Calculated properties

Compound	Space group	Theory	Remark	Volume [Å³ per atom]	expt.
rock-salt LaTe	-	B3LYP	-	35.4	volume 33.11 Å³/atom (diffraction)
1T-TiTe2	P-3m1	revTPSS	-	26.4	volume 26.76 Å³/atom (diffraction)
filled skutterudite LaFe4Sb12	-	PBE+U	-	25.0	-
cubic Fe2MnGa	Fm-3m, #225	MACE-MPA-0 (a learned potential that was trained on PBE), at its own relaxed structure and not DFT's	in space group I4/mmm	12.2	-